How well do first-principles methods describe C16H12N2NiO8S4 (P-1)?

Volume. Calculations give 10.95 Å³/atom with r2SCAN+rVV10. Experiment gives 11.45 Å³/atom (173 K, diffraction).